DFT results

## orthorhombic GeSe, 2D sheet, layer count 1
LDA results
electron affinity χ: 3.71 eV
experiment: GeSe (Pnma): electron affinity 4.27 eV (ionisation energy less the band gap)

## monoclinic SnGeSe4 (space group P2/m, #10), 2D sheet, 2 layers thick
r2SCAN+D3(BJ) results
electron affinity χ: 5.71 eV

## chalcopyrite CuGaSe2 (space group I-42d, #122), (1 1 0) slab, 9.9-Å-thick slab
r²SCAN results
electron affinity χ: 4.00 eV
experiment: CuGaSe2 (I-42d): electron affinity 4 eV

## cubic BAs (space group F-43m), (110) surface, 15.2 Å film
LDA results
electron affinity χ: 5.11 eV